DFT results

crystal, symmetry, case, functional, theoretical energy gap [eV], lab value
B33 NiHf, -, -, r²SCAN, 0.0, -
URaO4, P-1, -, HSE, 3.9, -
CdZnP2O7, C2, -, evGW0, 6.9, -
Rh3CaB2, P6/mmm, -, r²SCAN, 0.0, -
BiICl2, C2/m, -, vdW-DF3-opt2, 2.5, -
Fe2NiAs2Te4, P21/c, no spin, r2SCAN+rVV10, 0.0, -
Nb2BaCs2O7, C2/m, -, r²SCAN, 2.5, -
ZnBa2Cl6, P21/c, -, r2SCAN+rVV10, 4.7, -
MoW4C5, R-3m, -, r²SCAN, 0.0, -
CdGa2SeS3, P2, -, HSE06+D3, 3.1, -
SrSeO3, P21/m, -, rev-vdW-DF2, 3.7, -
sulvanite Cu3VS4, P-43m, -, DD-r2SCANH with spin-orbit coupling, 2.1, band gap 1.3 eV (infrared absorption edge)
MgSb2F12, R-3, -, HSE, 7.0, -
SnTeO5, C2221, -, r²SCAN, 1.3, -
wurtzite ZnS, P63mc, -, DD-RSH-CAM with spin-orbit coupling, 4.1, "band gap 3.91 eV (2H, 2 K, gap at Gamma)"
TiPdPt2, P4/nmm, -, r²SCAN, 0.0, -
MgPb2TeO6, R-3, -, HSE, 4.1, -
AlPdBa, P63/mmc, -, r²SCAN, 0.0, -
LaBi2O4I, P4/mmm, -, HSE06+D3, 2.1, -
KAgO, I4/mmm, -, DD-r2SCANH with spin-orbit coupling, 3.9, -
PdCd2F6, Cmce, start: r²SCAN, GW (G₀W₀@r2SCAN), 4.3, -
Rb2Cd2O3, C2/m, -, r2SCAN+rVV10, 1.2, -
GaZn2Se3Br, P1, -, TASK, 3.1, -
Zn2GaAl3O8, R-3m, -, DD-r2SCANH with spin-orbit coupling, 7.2, -
Al2Rb2As2O7, R-3m, -, r²SCAN, 5.0, -
tetragonal KSbF6, P42/mcm, -, r²SCAN, 6.2, -
stannite CuZn2GaSe4, I-42m, -, HSE, 1.9, -
Ta3O4F7, C2/m, -, HSE, 5.9, -
CuYPbS3, Pnma, -, HSE, 2.5, -
carobbiite (KF), -, -, r2SCAN+rVV10, 6.9, band gap 10.8 eV
La2NCl3, Ibam, -, HSE, 4.5, -
B2 MgTl, Pm-3m, -, r²SCAN, 0.0, "band gap 0 eV (a metal, no gap)"